DFT results

compound & space group & case & theory & remark & top optical phonon [cm-1] & experiment \\
\hline
HfIr & P4/mmm & - & HSE06 & without LO-TO splitting & 136 & - \\
rutile SnO$_{2}$ & - & +2.4% uniaxial deformation along [100] & r2SCAN & without LO-TO splitting & 754 & unstrained SnO2 (rutile, P42/mnm): highest zone-centre phonon 779.2 cm⁻¹ (powder, Raman) \\